Computed values

Ge1 Te2 Y3 (I4/mmm); r2SCAN; net magnetic moment μ: 0.0 Bohr magnetons per atom
FeSi-type RuSi (P213); QSGW with the vertex; E_g (QSGW with vertex corrections): 0.35 eV; minimum vertical gap E_g,dir at the vertex-corrected QSGW level: 0.47 eV [experimental value: band gap 0.31 eV (activated resistivity), band gap 0.26 eV (electrical transport)]
Cr1 O12 P2 Sn2 (P21/c); r2SCAN+rVV10; net magnetic moment μ: 0.0 Bohr magnetons per atom
Al1 Ba1 Li1 Te3 (Cmcm); r2SCAN; ρ: 4.81 g/cm3; energy relative to competing phases: 67 meV per atom; cohesion energy: 3.55 eV atom⁻¹
Cd1 La2 Se4 (I-42d); r2SCAN+rVV10; heat of formation: -1.8 eV atom⁻¹
Er5Pd2Cu2 (I4/mmm); r2SCAN; heat of formation: -0.5 eV atom⁻¹
Ni1 Si1 W1 (Pnma); r2SCAN; ρ: 11.95 g/cm3; energy relative to competing phases: 67 meV per atom; cohesion energy: 6.12 eV atom⁻¹; N(E_F): 0.31 per eV per atom
ordered Pa2Se0.5S0.5 (P4/nmm), (001)-oriented surface; r2SCAN+D4; E_surf: 0.4 J m-2